crystal & space group & system & experiment & method & result \\
\hline
Pt-Cu-Zn compound Pt$_2$CuZn & P4/mmm, no. 123 & Cu-site Pd, 1 of 8 replaced & - & r²SCAN & lattice constant a 3.949 Å; lattice constant c 3.574 Å; mean distance from the doped site to its 12 nearest neighbours 2.734 Å; change in volume per atom 0.975 % \\
ScAu3O6 & P-1 & Pb substituting for Au (site 2 of 3), 4.76% Pb & - & r²SCAN & lattice constant a 4.373 Å; lattice constant b 5.836 Å; lattice constant c 5.769 Å; mean distance from the doped site to its 4 nearest neighbours 2.206 Å; change in volume per atom 1.001 % \\
RbLiTe (rubidium lithium telluride) & P4/nmm, no. 129 & Rb-site Ba, 1 of 16 replaced & - & r²SCAN & lattice constant a 4.962 Å; lattice constant c 7.927 Å; mean distance from the doped site to its 14 nearest neighbours 3.885 Å; change in volume per atom -0.179 % \\
SiO2 & P6322 & - & a = 5.05, c = 8.26 Å (LHP tridymite, high-temperature phase, listed with 400 C); SiO2 (amorphous, fused quartz glass): density 2.2 g/cm³ (293 K) & HSE & lattice constant a 5.093 Å; lattice constant c 8.553 Å; density 2.077 g/cm³; mean distance to the nearest neighbour 1.604 Å; mean distance from Si to its 4 nearest neighbours 1.606 Å \\
TaP (tantalum phosphide) & I4$_1$md, no. 109 & Ta-site Zr, 1 of 18 replaced & - & r²SCAN & lattice constant a 3.331 Å; mean distance from the doped site to its 6 nearest neighbours 2.583 Å; change in volume per atom 0.846 % \\
Rh3Al4 & R-3m & - & - & r²SCAN & lattice constant a 4.187 Å; lattice constant c 20.21 Å \\
TiVO3 & R32 & - & - & r²SCAN & lattice constant a 5.006 Å; lattice constant c 14.09 Å \\
PtTe$_5$ (platinum telluride) & Cmmm, no. 65 & - & - & r²SCAN & lattice constant a 4.038 Å; lattice constant b 15.47 Å; lattice constant c 6.084 Å \\
Zr$_3$TiSb$_2$As$_2$ & P3m1, no. 156 & Zr-site Hf (site 2 of 3), 1 of 12 replaced & - & r²SCAN & lattice constant a 3.890 Å; lattice constant c 13.15 Å; mean distance from the doped site to its 6 nearest neighbours 2.798 Å; change in volume per atom -0.197 % \\
NiCr2TiO6 & R3 & Zr substituting for Ti, 1 in 4 & - & r²SCAN & lattice constant a 5.024 Å; lattice constant c 13.69 Å; mean distance from the doped site to its 6 nearest neighbours 2.094 Å; change in volume per atom 1.588 % \\
U$_2$N$_2$Te & I4/mmm, no. 139 & - & a = 3.963, c = 12.561 Å (diffraction) & GGA-PBEsol & lattice constant a 3.829 Å; lattice constant c 12.37 Å \\
Cr-Ir compound Cr$_3$Ir & Pm$\bar{3}$n, no. 223 & Ir-site Mg, with 25% magnesium & - & r²SCAN & lattice constant a 4.629 Å; change in volume per atom 1.134 % \\